DFT results

Task: estimate the r2SCAN meta-GGA result for hexagonal Sc-Co-Pd-Al compound Sc3CoPd2Al3 (space group P-62m).
Answer: V/N 17 Å³/atom

Task: estimate the r2SCAN meta-GGA result for tetragonal Ag5AsO4 (space group I-4).
Answer: V/N 15 Å³/atom

Q: What does r2SCAN meta-GGA give for K2MnF4 (space group I4/mmm)?
A: The V/N is 16 Å³/atom.

Q: What does HSE06 hybrid DFT give for monoclinic AuCsOF2 (space group P21/m)?
A: The V/N is 24 Å³/atom.

Task: estimate the r²SCAN+D4 result for trigonal AsTeCl (space group P-3m1).
Answer: V/N 28 Å³/atom

Task: estimate the r2SCAN meta-GGA result for monoclinic CaCdSe2O6 (space group P21/c).
Answer: V/N 15 Å³/atom

Task: estimate the r²SCAN+rVV10 result for H8P2O9 (space group P1) (no spin).
Answer: V/N 10 Å³/atom

Q: What does r2SCAN meta-GGA give for rhombohedral ScGaAl2O6 (scandium gallium aluminum oxide) (space group R3)?
A: The V/N is 9 Å³/atom.

Q: What does HSE06 hybrid DFT give for rhombohedral Lu2AgNbO6 (lutetium silver niobium oxide) (space group R3)?
A: The V/N is 13 Å³/atom.

Task: estimate the r²SCAN+rVV10 result for tetragonal Cs2SrMn4As4 (cesium strontium manganese arsenide) (space group I4/mmm).
Answer: V/N 25 Å³/atom

Q: What does DFT (PBE) give for orthorhombic Ag3BaTa3O10 (silver barium tantalum oxide) (space group Fmm2)?
A: The V/N is 14 Å³/atom.

Q: What does DFT (PBE) give for tetragonal Cs5GdO4 (cesium gadolinium oxide) (space group P42/n)?
A: The V/N is 37 Å³/atom.

Task: estimate the DFT (PBE) result for Li2MgGe (space group P63/mmc).
Answer: V/N 19 Å³/atom

Q: What does DFT (PBE) give for TbVB4 (space group Cmmm)?
A: The V/N is 10 Å³/atom.

Q: What does r2SCAN meta-GGA give for orthorhombic NbMnH3 (niobium manganese hydride) (space group Cmcm)?
A: The V/N is 8 Å³/atom.

Q: What does r²SCAN+rVV10 give for BaAuTeF (space group P-6m2)?
A: The V/N is 26 Å³/atom.

Task: estimate the r2SCAN meta-GGA result for tetragonal CaGd2N2 (calcium gadolinium nitride) (space group P4/nmm).
Answer: V/N 19 Å³/atom

Q: What does r²SCAN+rVV10 give for SbBr3 (space group P212121)?
A: The V/N is 33 Å³/atom.
Measurements on it find a volume of 34.39 Å³/atom (diffraction).

Q: What does r2SCAN meta-GGA give for tetragonal LiSc2Cl6 (lithium scandium chloride) (space group P42/mnm)?
A: The V/N is 23 Å³/atom.

Task: estimate the r²SCAN+U result for orthorhombic K3CrO4 (potassium chromium oxide) (space group Fmm2).
Answer: V/N 17 Å³/atom

Task: estimate the DFT (PBE) result for tetragonal K4BaTe3 (potassium barium telluride) (space group I4/mcm).
Answer: V/N 41 Å³/atom

Task: estimate the DFT (PBE) result for wurtzite CdSe (space group P63mc).
Answer: V/N 30 Å³/atom
As measured, it has a volume of 28.05 Å³/atom (diffraction).

Q: What does r2SCAN meta-GGA give for tetragonal CuSO4 (space group P4/n)?
A: The V/N is 14 Å³/atom.
As measured, CuSO4 (Pnma) has a volume of 11.30 Å³/atom (diffraction).

Q: What does r2SCAN meta-GGA give for rhombohedral CaAl2O4 (calcium aluminum oxide) (space group R3m)?
A: The V/N is 19 Å³/atom.
Measurements on CaAl2O4 (P21/c) find a volume of 12.73 Å³/atom (diffraction).

Q: What does r2SCAN meta-GGA give for orthorhombic Cr2CuTe3I (space group Ima2)?
A: The V/N is 26 Å³/atom.

Q: What does DFT (PBE) give for hexagonal CrBeB (chromium beryllium boride) (space group P-62m)?
A: The V/N is 8 Å³/atom.

Q: What does r2SCAN meta-GGA give for cubic Ag-Zr-In compound Ag2ZrIn (space group Fm-3m)?
A: The V/N is 19 Å³/atom.

Task: estimate the DFT (PBE) result for rhombohedral TlAsS2 (space group R-3m).
Answer: V/N 23 Å³/atom
As measured, TlAsS2 (P21/c) has a volume of 25.61 Å³/atom (diffraction).

Task: estimate the r2SCAN meta-GGA result for hexagonal U2NiP2 (uranium nickel phosphide) (space group P63/mmc).
Answer: V/N 19 Å³/atom

Q: What does r2SCAN meta-GGA give for hexagonal Li-Pt compound LiPt3 (space group P63/mmc)?
A: The V/N is 14 Å³/atom.

Task: estimate the r²SCAN+D4 result for triclinic S2OCl6 (space group P1).
Answer: V/N 29 Å³/atom

Q: What does DFT (PBE) give for Hf6RuTe2 (space group P-62m)?
A: The V/N is 21 Å³/atom.